Computed values

We ran DFT-LDA on YTaO4 (yttrium tantalate) in I-4m2 and found that its formation energy is -3.57 eV/atom. In experiments on YTaO4 (M' monoclinic, P2/c), the formation enthalpy is -2067 kJ/mol (powder, 298 K, oxide melt solution calorimetry with literature oxide enthalpies).
We ran DFT (PBEsol) on MoSi5Sn6 in P3m1 and found that its formation energy is 0.43 eV/atom.
When LaZnSi in I-4m2 is calculated with r2SCAN+D4 (remark: doubtful: it includes the strain energy of another functional's geometry), the formation energy is -0.70 eV/atom.
When Zr3IrCoNiAl3 in P-6 is calculated with SOGGA, the formation energy is -0.72 eV/atom.
When InTiGa2 in P4/mmm is calculated with r2SCAN meta-GGA, the formation energy is -0.19 eV/atom.
We ran HSE06 hybrid DFT on LaPtP in P-6m2 (remark: doubtful: it includes the strain energy of another functional's geometry) and found that its formation energy is -1.60 eV/atom.
When Cs2RbCdF6 in C2/m is calculated with DFT (PBEsol), the formation energy is -2.32 eV/atom.
When NbCo2B2 in I4/mmm is calculated with GAM, the formation energy is -0.53 eV/atom.